First-principles data

Compound; Space group; Theory; Remark; Result; measured
spinel magnesium scandium sulfide; -; HSE06; -; calculated smallest direct gap 2.61 eV; band gap 3.0 eV (powder, 300 K, optical)
As₂CaO₆(10-14); P6₃/mcm; r²SCAN; -; ionisation energy 7.44 eV; -
YBiTe3; R-3m; HSE06; -; calculated smallest direct gap 1.42 eV; -
Ir₂Re; P6₃/mmc; r2SCAN+rVV10; -; "crystallographic density Dx 22.15 g/cm^3; decomposition energy (negative if stable) 86 meV per atom; cohesive energy Ec 7.90 eV atom⁻¹; total DOS at the Fermi energy 0.78 per eV per atom"; -
Bi₃Cd; Im-3m; r2SCAN+rVV10; -; bulk elastic modulus 52 GPa; -
C₄MgSi₄; R-3m; r²SCAN; -; net spin moment 0.00 Bohr magnetons per atom; -
CoGaSe₈V₃; R3m; r²SCAN; without scattering by spins; "lattice thermal conductivity along the a axis at 300 K from the Boltzmann transport equation with r2SCAN 6.06 W/m-K; κph(300 K) parallel to b from the Peierls–Boltzmann equation at the r²SCAN level 6.06 W/m-K; lattice thermal conductivity along the c axis at 300 K (BTE, r2SCAN) 4.36 W/m-K; isotropic average of the lattice thermal conductivity tensor at 300 K without isotopic disorder (phonon Boltzmann equation, r2SCAN meta-GGA) 5.55 W/m-K; highest principal lattice thermal conductivity (LTC) at 300 K from an r2SCAN phonon BTE calculation 6.06 W/m-K"; -
Al₂Se₃Zn; P3m1; r2SCAN with independent particles and HSE06's gap, where absorption reaches 1 per μm; by direct transitions alone, 0.61 eV above the indirect gap; photon energy at α = 1 × 10⁴ cm⁻¹ 2.56 eV; -